Computed values

| formula | symmetry | case | functional | remark | result | experimental value |
|---|---|---|---|---|---|---|
| ordered GaAs$_{0.6}$Sb$_{0.4}$ | R3m | P = 6 GPa | DFT-PBE | - | atomic volume 23.9 Å³ per atom | - |
| rubidium copper titanium nitride (RbCuTiN$_{2}$) | P$\bar{4}$m2 | - | SCAN | - | electron effective mass 0.44 mₑ | - |
| gallium aluminum antimonide (Ga$_{2}$AlSb$_{3}$) | Imm2 | - | DFT-PBE | - | atomic volume 30.3 Å³ per atom | - |
| intermetallic Au$_{7}$In$_{3}$Sn$_{2}$Bi$_{3}$ | P3m1 | -0.5% biaxial strain parallel to (0001) | DFT-PBE | - | out-of-plane strain ε$_{⊥}$ for the (0001) orientation 0.866 % | - |
| Cd3SSe2 | Immm | - | DFT-PBEsol | - | heat of formation -0.49 eV/atom | - |
| ordered Si$_{0.5}$Ge$_{0.5}$ | P3m1 | +3.6% biaxial strain parallel to (0001) | Tersoff (force field) | - | atomic volume 22.5 Å³ per atom | - |
| 4H-ZnSe | - | +2.4% biaxial strain parallel to (0001) | DFT-PBEsol | - | E(ε) − E(0) 9.692 meV/atom; ⟨σ$_{∥}$⟩ (tension positive) 2.938 GPa | - |
| barium zirconium tin oxide (Ba$_{2}$ZrSnO$_{6}$) | Fm$\bar{3}$m | under +2.4% shear between [001] and [110] | DFT-r2SCAN | - | computed band gap 4.76 eV | unstrained BaZr0.5Sn0.5O3 (alloy, Pm-3m): band gap = 4.2 eV (UV-vis diffuse reflectance at room temperature) |
| YLuAl2O6 | #121 | - | DFT-PBE | - | computed band gap 3.89 eV | - |
| gallium nitride (GaN) | - | -2% biaxial strain parallel to (0001) | GFN1-xTB (tight binding) | without LO-TO splitting | maximum zone-center phonon frequency (no LO-TO splitting) 469 cm⁻¹ | unstrained GaN (P63mc): highest zone-centre phonon = 692 cm⁻¹ (300 K, inelastic x-ray scattering) |
| intermetallic CoFe | R$\bar{3}$m | - | AM05 | - | magnetic moment per atom 2.00 μB/atom | CoFe (Pm-3m): saturation moment per atom = 2.4 μB (nearly complete atomic order) |
| intermetallic WAl$_{3}$ | I4/mmm | - | DFT-PBE | - | computed band gap 0.00 eV | - |